formula, space group, theory, result, expt.
Y2Ir3Ge5, Ibam, r2SCAN, calculated bandgap 0.00 eV, "band gap 0 eV (a metal, no gap)"
K2HgZn2Se4, C2/m, r²SCAN+rVV10, splitting of the top two valence bands 0.80 eV, -